Calculated properties

crystal & space group & case & functional & remark & result & observed \\
\hline
KO4Cl & I41/a & - & GGA-PBE & - & electron effective mass 0.61 mₑ & - \\
ordered Ta$_{0.5}$Nb$_{0.5}$P & #44 & +1.6% biaxial strain in the (001) plane & GGA-PBE & - & lowest ω$_{opt}$(Γ) (< 0 if imaginary) 143.6 1/cm & - \\
Al1 As3 B2 & #187 & - & PBE+D3(BJ) & - & lattice parameter along the a axis 3.387 angstrom; lattice parameter c 21.18 angstrom; ρ 4.314 g/cm3; avg. NN distance r$_{NN}$ 2.095 angstrom; minimum first-shell distance around As 1.955 angstrom; longest As–neighbour distance in the first coordination sphere 2.497 angstrom & - \\
C2 Si1 W1 & #115 & - & LDA & - & electronic DOS in a window of about ±0.2 eV centered on the Fermi energy 0.667 states/eV per atom; mean Fermi speed 4.028 10⁵ m/s & - \\
tetrataenite (NiFe) & - & - & GGA-PBE & - & single-crystal elastic constant C11 379.4 GPa; single-crystal elastic constant C12 71.60 GPa; single-crystal elastic constant C13 159.8 GPa; single-crystal elastic constant C33 254.5 GPa; single-crystal elastic constant C44 126.8 GPa; ν$_{VRH}$ 0.309 & - \\
Ga2 Sb2 Se3 Te3 & #12 & - & MACE-MPA-0 (machine-learned potential) & - & volume per atom 30.4 Å³/atom & - \\
C1 N5 Nb5 Zr1 & #99 & +0.8% uniaxial strain along [001] & MACE-MPA-0 (machine-learned potential) & - & E$_{strain}$ 0.727 meV/atom; uniaxial stress (+ tensile, − compressive) 2.496 GPa & - \\
fluorite-type nickel disilicide & - & - & rVV10 & - & electronic DOS in a window of about ±0.2 eV centered on the Fermi energy 0.308 states/eV per atom; mean Fermi speed 7.097 10⁵ m/s; modulus of rigidity (Hill average) 42.99 GPa; polycrystalline Young's modulus (Hill) 116.6 GPa; single-crystal elastic constant C11 166.2 GPa; single-crystal elastic constant C12 118.7 GPa & - \\
rock salt germanium selenide & #225 & - & LDA & - & volume per atom 20.9 Å³/atom & GeSe (Pnma): volume = 22.57 Å³/atom (diffraction) \\
Al3 Ga2 N6 Y1 & #156 & -3.6% biaxial strain in the (0001) plane & PET-OMat-S (machine-learned potential) & - & lowest ω$_{opt}$(Γ) (< 0 if imaginary) 83.83 1/cm & - \\
C2Si & P3m1 & - & GGA-PBE & - & computed lowest direct bandgap 2.890 eV & - \\
Ga4 Pt1 & #68 & - & r²SCAN & doubtful: this method may have relaxed the cell to another structure than the given one & ΔE$_{f}$ -0.32 eV atom⁻¹ & - \\